Calculated properties

Calculations on VTaRh6 (space group P4/mmm) with HSEsol yield a cell volume per atom of 13.5 Å^3/atom. With PBEsol, we obtain for Cd4BeSe3Te2 (space group Imm2, #44) (under 1 GPa) a cell volume per atom of 27.4 Å^3/atom. Calculations on InSc2S (space group R-3m, #166) with r2SCAN yield a cell volume per atom of 20.9 Å^3/atom. Calculations on InSbO3 (space group R3m) with LAK yield a cell volume per atom of 16.2 Å^3/atom. With LDA, we obtain for PtSnS2Se2 (space group P3m1, #156) (remark: doubtful: it relaxed to a cell whose proportions differ from the given one's by over 8%) a cell volume per atom of 20.6 Å^3/atom. Calculations on Ca2Pd3Si (space group R-3m) (+2% biaxial strain in the (11-20) plane) with HISS yield a cell volume per atom of 18.8 Å^3/atom. With LDA, we obtain for Ca2CdAsSb (space group Cmc21) a cell volume per atom of 26.1 Å^3/atom. Calculations on Mg3CdS2Te2 (space group Pm, #6) (ε_biax = -1.5% in the (001) plane) with r2SCAN yield a cell volume per atom of 27.9 Å^3/atom. Calculations on AgCuTi4Zr2N2 (space group I4/mmm, #139) with PET-MAD-S 1.6 (machine-learned potential) yield a cell volume per atom of 14.9 Å^3/atom. Calculations on B2NP (space group P-4m2, #115) with HSE06 yield a cell volume per atom of 8.6 Å^3/atom. Calculations on OsTi2 (space group P-3m1, #164) with SevenNet-l3i5 (machine-learned potential) yield a cell volume per atom of 15.4 Å^3/atom. With MACE-MPA-0 (machine-learned potential), we obtain for Co3Zn (space group P4/mmm) a cell volume per atom of 11.7 Å^3/atom. With PET-MAD-S 1.6 (machine-learned potential), we obtain for Rb6Fr2Te3Se (space group Fmm2, #42) a cell volume per atom of 51.8 Å^3/atom. Experiment gives Pd3Zr (P63/mmc) a volume of 15.74 Å³/atom (diffraction). With EAM (force field), we obtain for Pd3Zr (space group Pm-3m, #221) a cell volume per atom of 17.1 Å^3/atom. Calculations on TiAg3KSe4 (space group P-43m, #215) with r2SCAN+D3(BJ)-ATM yield a cell volume per atom of 28.5 Å^3/atom. Calculations on Zr3Zn2O8 (space group C2/m, #12) with HSE06 yield a cell volume per atom of 12.8 Å^3/atom. With MACE-MPA-0 (machine-learned potential), we obtain for K2SeS (space group P63mc, #186) (ε_biax = +1.5% in the (0001) plane) a cell volume per atom of 34.6 Å^3/atom. With r2SCAN, we obtain for PtTe5 (space group P2/m) a cell volume per atom of 30.1 Å^3/atom. Calculations on Al2Mo3W3 (space group P-4m2, #115) with r2SCAN+SOC yield a cell volume per atom of 15.4 Å^3/atom. With r2SCAN+D3(BJ), we obtain for Hf3SSe4Te (space group P3m1, #156) (uniaxial strain ∥ [11-20]: +1%) a cell volume per atom of 25.7 Å^3/atom. With LAK, we obtain for TaNbCN (space group P31m, #157) a cell volume per atom of 12.3 Å^3/atom. With PET-OMat-S (machine-learned potential), we obtain for ThTlInF6 (space group P-6) a cell volume per atom of 18.0 Å^3/atom. When CaTiF6 (R-3m) is measured, the volume is 16.99 Å³/atom (diffraction). Calculations on CaTiF6 (space group Fm-3m) with HSE06 yield a cell volume per atom of 17.6 Å^3/atom. With HSE06, we obtain for Hg2ZnAu6Pt3 (space group Cmm2, #35) a cell volume per atom of 17.2 Å^3/atom. Calculations on ZnNi2Sc3 (space group P4/mmm, #123) with AM05 yield a cell volume per atom of 16.2 Å^3/atom. Calculations on InSrGeH (space group P3m1, #156) with MACE-MPA-0 (machine-learned potential) yield a cell volume per atom of 21.6 Å^3/atom. With r2SCAN+SOC, we obtain for GeSiC (space group Cm, #8) a cell volume per atom of 14.2 Å^3/atom. With PBEsol, we obtain for W4Si3Ge (space group C2/m, #12) (remark: doubtful: it relaxed to a cell whose proportions differ from the given one's by over 8%) a cell volume per atom of 14.7 Å^3/atom. Calculations on VMgCa2O4 (space group Cmmm, #65) with PBEsol (remark: not the ground state) yield a cell volume per atom of 11.6 Å^3/atom. Calculations on Pd3S2 (space group R32, #155) with HSE06 yield a cell volume per atom of 17.1 Å^3/atom. Calculations on InAg2Sr (space group F-43m, #216) with HISS yield a cell volume per atom of 24.8 Å^3/atom. With r2SCAN, we obtain for Cd3Ni2Zr (space group P6/mmm, #191) a cell volume per atom of 17.7 Å^3/atom.